First-principles data

Task: estimate the DFT-PBEsol result for a (11-20) thin film of La2Rh (about 8 Å thick).
Answer: calculated band gap 0.00 eV

Q: What does DFT-PBEsol give for silicon substituting for arsenic (site 1 of 2) in CaAsSe3 in #1 (1 in 6)?
A: The net spin moment of the cell is 1 μB and the largest spin moment on one atom is 0.199 μB.

Task: estimate the r²SCAN+rVV10 result for a neutral vacant manganese site in Rb3MnH5 in #140 (36-atom cell) (remark: not the ground state).
Answer: net spin moment of the cell 13 μB and largest spin moment on one atom 3.731 μB

Q: What does DFT (r2SCAN) give for Pb6S5Se in #12 (remark: doubtful)?
A: The mean electron mass is 0.17 electron masses.

Q: What does HISS give for a (010)-oriented monoclinic FeAsO4 surface (12.2 Å film) (remark: not the ground state)?
A: The electron affinity is 4.75 eV.

Task: estimate the DFT (r2SCAN) result for Ti8C2N in #12.
Answer: energy of formation -0.75 eV per atom

Q: What does optB86b-vdW+U give for an ultrathin sheet of CaMnCl4 in #10 (2 layers)?
A: The largest spin moment on one atom is 4.604 μB.

Task: estimate the DFT-PBEsol result for a (010)-oriented IrB surface in #62 (7.7 Å film).
Answer: surface energy 2.44 J/m²

Task: estimate the DFT (r2SCAN) result for Sb substituting for Ge in Li2PbGeCl6 in R3 (1 in 4).
Answer: net spin moment of the cell 1 μB and largest spin moment on one atom 0.400 μB

Task: estimate the DFT-PBEsol result for RuPt4Al2 in #107.
Answer: volume 14.7 Å³ per atom

Q: What does r²SCAN+SOC give for a (001)-oriented Pt2GaSi surface in #11 (18.7 Å film)?
A: The work function is 4.16 eV.

Task: estimate the r²SCAN+D4 result for a (100)-oriented Li2CdSiS4 surface in #82 (14.0 Å film).
Answer: calculated band gap 3.12 eV
In the lab, bulk Li2CdSiS4 (Pmn21) shows a band gap of 3.76 eV.

Task: estimate the DFT (r2SCAN) result for Sr4Mg2Bi3P in Cm.
Answer: hole mass (harmonic mean over directions) 0.969 m_e, shear modulus (Hill average) 20.72 GPa, Young's modulus (Hill average) 51.88 GPa, energy of mixing from Sr2MgBi2 and Sr2MgP2 in the Cmc21 structure 20.55 meV/atom, Poisson's ratio (Hill average) 0.252 and longitudinal speed of sound in a polycrystal 3.469 km/s

Task: estimate the DFT (r2SCAN) result for germanium substituting for phosphorus (site 2 of 2) in B2PSb in #160 (1 in 18).
Answer: lattice constant a 3.473 Å, lattice constant c 34.17 Å, mean distance from the doped site to its 4 nearest neighbours 2.138 Å and change in volume per atom 0.224 %

Q: What does optPBE-vdW give for neutral carbon at an interstitial site in FeCo2Pt in #99 (32-atom cell, from the pure elements) (remark: doubtful: it includes the strain energy of another functional's geometry)?
A: The defect formation energy is 1.14 eV.

Q: What does HISS+SOC give for a (010)-oriented In2SnTeO8 surface in #65 (10.5 Å film) (remark: doubtful: it includes the strain energy of another functional's geometry)?
A: The surface energy is 0.66 J/m².

Task: estimate the DFT-PBEsol result for the (110) surface of cubic BAs in F-43m (16.9 Å film).
Answer: surface energy 1.70 J/m²

Task: estimate the DFT-PBEsol result for phosphorus substituting for selenium in Ga2SeTe2 in #9 (1 in 6).
Answer: substitution energy 1.68 eV

Q: What does DD-RSH-CAM give for lanthanum substituting for vanadium in scheelite-type LuVO4 in #88 (25% La) (remark: doubtful)?
A: The calculated widest gap near the Fermi level is 3.928 eV.
In the lab, undoped LuVO4 (I41/amd) shows a band gap of 3.79 eV (normal-incidence reflectance maximum).

Task: estimate the DFT-PBEsol result for Pt substituting for Cu in CuAu-ordered CuInS2 in P-4m2 (1 in 8).
Answer: substitution energy 1.41 eV

Task: estimate the DFT-PBEsol result for TiCo2NiSi2 in #31.
Answer: elastic Debye temperature 473.9 K

Q: What does hybrid DFT (HSE06) give for a (100)-oriented SrLa4Te5 surface in #139 (9.1 Å film)?
A: The calculated band gap is 0.00 eV.

Task: estimate the hybrid DFT (HSE06) result for Pb substituting for Tl in RbTlI2 in R-3m (1 in 7) (remark: doubtful).
Answer: largest spin moment on one atom 0.508 μB

Task: estimate the SevenNet-0 (machine-learned potential) result for a (11-20)-oriented Ag2GaAl4 surface in #166 (7.5 Å film).
Answer: surface energy 0.66 J/m²

Q: What does PET-OMAD-S (machine-learned potential) give for TaNb3S10 in P1?
A: The energy of formation is -0.75 eV per atom.

Q: What does DFT (r2SCAN) give for ZrIrP in #62?
A: The density of states within about 0.4 eV of the Fermi level is 0.215 states/eV per atom.

Q: What does DFT (LDA) give for a (100)-oriented ScRhAu2 surface in #139 (5.8 Å film)?
A: The work function is 4.83 eV.

Task: estimate the B1WC result for Ba3HfSn2O9 in #164.
Answer: calculated widest gap near the Fermi level 4.064 eV and calculated gap between filled and empty levels 4.064 eV

Q: What does hybrid DFT (HSE06) give for a neutral Sn vacancy (next to 1 Ge and 3 Sn) in Sn5SiGe6 in P1 (24-atom cell)?
A: The density of states within about 0.4 eV of the Fermi level is 0.210 states/eV per atom.

Q: What does DFT (LDA) give for an ultrathin sheet of Cr2PdTe6 in #162 (2 layers)?
A: The work function is 5.14 eV.

Task: estimate the hybrid DFT (HSE06) result for a (100)-oriented orthorhombic perovskite LuCoO3 surface (10.8 Å film).
Answer: calculated smallest direct gap 2.787 eV

Task: estimate the DFT-PBEsol result for copper substituting for nickel in ScRhNi4 in #216 (1 in 16).
Answer: density of states within about 0.4 eV of the Fermi level 1.479 states/eV per atom, spin polarisation near the Fermi level -26.83 %, net spin moment of the cell 6.776 μB and largest spin moment on one atom 0.439 μB